Within DFT (PBEsol), ordered Sc0.25In0.25Al0.5N (I-4) is found to have a lattice parameter a of 4.687 Å, a lattice parameter c of 9.074 Å, a mass per unit volume of 4.494 g/cc, an average nearest-neighbor distance of 1.958 Å, a shortest In nearest-neighbour distance of 2.161 Å and a distance from In to its farthest first-shell neighbor of 2.161 Å. Within DFT (PBEsol), ordered Cd0.5Zn0.5Ga2O4 (F-43m) is found to have a B0 of 178 GPa. ordered Mg0.8Cd0.2O (I4/m) was studied in PBE+D3(BJ) (remark: doubtful: it includes the strain energy of another functional's geometry), where its formation energy per atom equals -2.44 eV atom⁻¹. LiLaVAs2 (Pmmm) was studied in PET-OMat-S (machine-learned potential), where its lowest zone-center optical phonon frequency (negative if imaginary) equals 108.8 cm-1. Within r2SCAN meta-GGA, PbCdTe2 (I4/mcm) (at 1.5 GPa) is found to have a relative volume change of -3.308 %. Within mBJ, GeSi2 (C2/c) is found to have a hole effective mass (harmonic mean over directions) of 0.250 m_0. Within PBE+D3(BJ), BiSb7Te12 (R3m) (under biaxial strain of +1% in the (0001) plane) is found to have an elastic strain energy of 1.337 meV/atom and an average in-plane stress (σxx + σyy)/2 (tensile > 0) of 0.669 GPa. Ti (Fm-3m) was studied in GFN1-xTB (tight binding), where its cell volume per atom equals 18.4 Å3/atom. Experiment gives Ti (P63/mmc) a volume of 17.64 Å³/atom (diffraction). A two-dimensional (2D) nanosheet of cadmium(II) iodide was studied in DFT (PBE) (remark: without LO-TO splitting), where its ω_max(Γ) equals 139 cm-1. Within r2SCAN meta-GGA, Os3NiSb3As5 (Pm) (remark: doubtful: the average over energy may be far from the value at the Fermi level itself, and can even change the other way) is found to have a D(E) averaged from about 0.4 eV below to about 0.4 eV above EF of 0.256 states/eV per atom. Within DFT-LDA, TiReSe4 (P-6m2) is found to have a net magnetization of 0.00 μB/atom. Within Tersoff (force field), ordered Ge0.6Si0.4 (R-3m) (under biaxial strain of -1.2% in the (0001) plane) is found to have an elastic strain energy of 3.916 meV/atom and an average in-plane stress (σxx + σyy)/2 (tensile > 0) of -2.463 GPa. Within r2SCAN meta-GGA, Sc2AlN3 (Immm) (under biaxial strain of +1.5% in the (001) plane) is found to have a distance from N to its farthest first-shell neighbor of 2.259 Å and a strain perpendicular to the (001) plane of -0.594 %. Within DFT-LDA, ordered Mg0.5Cd0.25Zn0.25O (P3m1) (under biaxial strain of +3.6% in the (11-20) plane) is found to have a cell volume per atom of 13.0 Å3/atom. Within r2SCAN meta-GGA, RhNiAl2 (P4/mmm) is found to have a lowest zone-center optical phonon frequency (negative if imaginary) of 161.3 cm-1. Within DFT (PBE), lead hafnate (P4mm) is found to have an energy relative to the Pm-3m phase of -22.19 meV/atom. Within r2SCAN meta-GGA, Co2V4O13 (C2/m) is found to have a largest atomic spin magnetic moment of 2.530 μB. Within DFT-LDA, pyrite iridium diselenide is found to have a D(E) averaged from about 0.4 eV below to about 0.4 eV above EF of 0.677 states/eV per atom. ordered Hg0.5Zn0.5Se (P3m1) (under biaxial strain of +1.6% in the (10-10) plane) was studied in HSE06 hybrid DFT, where its calculated band gap Eg equals 0.62 eV. Within PET-MAD-S 1.6 (machine-learned potential), TlGaBi2 (P4/mmm) (remark: doubtful: it relaxed to a cell whose proportions differ from the given one's by over 8%; without LO-TO splitting) is found to have an ω_max(Γ) of 111 cm-1. Within CHGNet 0.3.0 (machine-learned potential), In6MoO12 (R-3) is found to have a lowest zone-center optical phonon frequency (negative if imaginary) of 19.59 cm-1. Co3Ni2Si10 (C2/m) was studied in DFT (PBEsol), where its lattice parameter a equals 6.529 Å, its lattice parameter b equals 3.766 Å, its lattice parameter c equals 15.54 Å, its mass per unit volume equals 5.049 g/cc, its average nearest-neighbor distance equals 2.285 Å and its angle β between the conventional lattice vectors a and c equals 98.19 deg. Within MACE-MPA-0 (machine-learned potential), Ru2PtCoSi4 (Pm) is found to have a B0 of 189 GPa. Within PET-OMat-S (machine-learned potential), FeIr (R-3m) (under biaxial strain of -3% in the (0001) plane) is found to have an elastic strain energy of 52.93 meV/atom and an average in-plane stress (σxx + σyy)/2 (tensile > 0) of -23.73 GPa. Within DFT (PBE), cubic SrF2 (Fm-3m) (+0.5% biaxial strain in the (110) plane) is found to have an elastic strain energy of 0.300 meV/atom and an average in-plane stress (σxx + σyy)/2 (tensile > 0) of 0.583 GPa. Within DFT (PBEsol), ordered Sn0.5Si0.5O2 (P21) ([100], [010] shear strain component = +1.8%) is found to have an average nearest-neighbor distance of 1.745 Å, a shortest Sn nearest-neighbour distance of 1.938 Å and a distance from Sn to its farthest first-shell neighbor of 2.182 Å. Within PBE+D4, klockmannite CuSe (P63/mmc) (started as P63/mmc) is found to have a D(E) averaged from about 0.4 eV below to about 0.4 eV above EF of 0.363 states/eV per atom. Within vdW-DF2, MgBNi3 (Pm-3m) (cell parameters taken from MgCNi3) is found to have a net magnetization of 0.00 μB/atom. Within B3LYP, La2ScAlO6 (P-6m2) is found to have a calculated minimum direct band gap of 5.310 eV. TiMo3Ge8 (Pm) (uniaxial strain ε = -3% along [100]) was studied in DFT (PBEsol), where its distance from Mo to its farthest first-shell neighbor equals 2.897 Å and its mean ε_trans equals 0.807 %. Within DFT (PBE), Pt10AuAlP2 (Pmmm) (+2.25% biaxial (001) strain at constant perpendicular cell length) (remark: doubtful) is found to have a D(E) averaged from about 0.4 eV below to about 0.4 eV above EF of 0.474 states/eV per atom. Within r2SCAN+rVV10, Be3CoO4 (I-42m) is found to have a second-order elastic constant C33 of 270.3 GPa, a second-order elastic constant C44 of 144.8 GPa, a largest atomic spin magnetic moment of 2.348 μB, a polycrystalline Poisson's ratio ν (Hill average) of 0.277, an aggregate compressional wave velocity VP of 9.389 km/s and a polycrystalline shear wave velocity of 5.215 km/s.